Calculated properties

According to PET-OMat-S (machine-learned potential), Lu2Ni3Si5 (Ibam) (+2% axial strain in the [010] direction) has a volume of 14.7 Å³/atom. At the DFT (PBE) level, AlTaO4 (P2/c) shows a volume of 10.3 Å³/atom. Measurements on AlTaO4 (C2/m) find a volume of 11.73 Å³/atom (diffraction). At the DFT (PBE) level, Cu2NiAg (F-43m) (pressure: 10 GPa) shows a volume of 12.4 Å³/atom. At the DFT-LDA level, AlBAs2 (P-6m2) shows a volume of 21.3 Å³/atom. At the DFT (PBEsol) level, IrSb3 (Im-3) (+0.8% uniaxial strain along [111]) shows a volume of 25.0 Å³/atom. Experiment gives unstrained IrSb3 (Im-3) a volume of 24.73 Å³/atom (diffraction). At the PBE+D3(BJ) level, Ga2Se2Te (R3m) shows a volume of 23.0 Å³/atom. In the lab, Ga2Se2Te (I41md) shows a volume of 28.26 Å³/atom (diffraction). According to PET-OMat-S (machine-learned potential), Sr2ZrTiO6 (P4/mmm) (P4/mmm order with 33% unlike pairs) has a volume of 13.5 Å³/atom. According to DFT-LDA, In5GaP6 (Pm) (-4.5% axial strain in the [010] direction) has a volume of 23.4 Å³/atom.